Simulation summary

v2-sregTM predicts that NbPt3S8 (space group P-3m1) ((0001) plane strained biaxially by +1.2%) has a near-Fermi-level density of states (DOS, window half-width ≈ 0.4 eV) of 0.207 states/eV per atom.
r2SCAN+rVV10 predicts that C26H18N4Ni (space group Cmc2_1) (external pressure of 1.5 GPa) has an atomic volume of 8 A^3/atom. When C26H18N4Ni (Cmc21) at ambient pressure is measured, the volume is 9.38 Å³/atom (150 K, diffraction).
r2SCAN+D3(BJ) gives TiZr2Se3Te2S (space group Cm) (lattice fixed to that of HfZr2Se3Te2S) a calculated band-gap energy of 0.0 eV.
DFT-PBEsol gives Ru9Pt (space group P-6m2) (external pressure of 2.5 GPa) a calculated band-gap energy of 0.0 eV.
DFT (r2SCAN) gives La4PdO7 (space group C2/m) (-1.5% strain applied along the [100] axis) a largest O–ligand distance in the first coordination shell of 2.482 Å and an average transverse strain of 0.611 %.
MACE-MPA-0 (machine-learned potential) gives Fe2Co3PtNi2 (space group Pmm2) a compression modulus of 198 GPa.
DFT (r2SCAN) gives Zr3NbAl2C2 (space group P3m1) ((0001) plane strained biaxially by +1%) an atomic volume of 17 A^3/atom.
DFT (r2SCAN) predicts that lithium hexafluorohafnate (space group P-31m) (external pressure of 6 GPa) has an ε(0) of 8.
hybrid DFT (HSE06) gives BaCuPb2 (space group Cmcm) a formation energy per atom of -0.4 eV per atom.
DFT-PBEsol predicts that SbIn3S4Te2 (space group Cm) has an atomic volume of 31 A^3/atom.
M08-HX predicts that Al5Ga3As6Sb2 (space group Cm) has a calculated band-gap energy of 3.4 eV.
DFT-PBEsol predicts that Co6Fe3Al2In (space group Immm) (-1.5% uniaxial strain along [100]) has a unit-cell parameter a of 3.969 Å, a cell parameter along the b axis of 5.810 Å, a cell length c of 12.08 Å, a crystal density of 8.223 g/cm3, an average distance from each atom to its closest neighbor of 2.418 Å and a smallest first-neighbour distance of indium of 2.522 Å.
hybrid DFT (HSE06) gives InGa4N2As3 (space group R3m) (-1.2% strain applied along the [11-20] axis) a calculated band-gap energy of 0.0 eV.
rVV10 gives C22H12S2 (space group P1) a me* of 1.83 m_0.
DFT (r2SCAN) predicts that Ca2NiGa3Al4 (space group P-4m2) has an atomic volume of 19 A^3/atom.
rev-vdW-DF2 gives W2Pb2S5Se3 (space group P3m1) a formation energy per atom of -0.1 eV per atom.
revTPSS predicts that palmierite-type Ba3Nb2O8 (space group R-3m) has a me* of 0.43 m_0.
r2SCAN+rVV10 predicts that Zr3Se2Te4 (space group P-3m1) has a formation energy per atom of -1.2 eV per atom.
DFT (r2SCAN) gives MoCo3Pt4 (space group I4/mmm) a formation energy per atom of -0.2 eV per atom.
EAM (force field) predicts that MoPt3 (space group I4/mmm) has an atomic volume of 15 A^3/atom.
DFT-PBEsol gives ScPdSn (space group P-62m) (+1% strain applied along the [0001] axis) a near-Fermi-level density of states (DOS, window half-width ≈ 0.2 eV) of 0.340 states/eV per atom, a strain energy of 0.345 meV/atom and a uniaxial stress (tension positive) of 0.682 GPa.
PBEsol+SOC gives Cr5Ir (space group P4/mmm) (external pressure of 2 GPa) (remark: doubtful) a net magnetic moment μ of 0.1 μB/atom.
DFT-PBEsol predicts that MgAuF5 (space group P-1) has an ε(0) of 5.
HSE06+D3 predicts that OCl2 (space group I4_1/amd) (external pressure of 2 GPa) has a volume change of -18.92 %.
WC gives LiNi5 (space group R32) (ferromagnetic) a net magnetic moment μ of 0.4 μB/atom.
PET-OMat-S (machine-learned potential) gives Al7Mn2 (space group C2/m) a lowest q = 0 optical phonon frequency ν_opt (minus sign if imaginary) of 143.7 cm⁻¹.
AM05 predicts that Rb2CdTiO4 (space group I-4) has a formation energy per atom of -2.1 eV per atom.
DFT-PBEsol predicts that FePtAgCu (space group I-4m2) has a formation energy per atom of 0.1 eV per atom.
DFT (r2SCAN) gives YZr2Rh4Zn (space group R-3m) a near-Fermi-level density of states (DOS, window half-width ≈ 0.2 eV) of 0.653 states/eV per atom.
MACE-MPA-0 (machine-learned potential) predicts that Ir5Sn2 (space group P4/mmm) has a GH of 61.42 GPa, a polycrystalline Young's modulus (Hill) of 166.1 GPa, an elastic stiffness constant C11 of 255.9 GPa, an elastic stiffness constant C12 of 166.4 GPa, an elastic stiffness constant C13 of 159.9 GPa and an elastic stiffness constant C33 of 210.0 GPa.
hybrid DFT (HSE06) predicts that PbCdSnTe3 (space group Imm2) has a calculated band-gap energy of 0.0 eV.
DFT (LDA) gives VPd5As (space group P4/mmm) (remark: without LO-TO splitting) a maximum zone-center phonon frequency (no LO-TO splitting) of 256 cm⁻¹.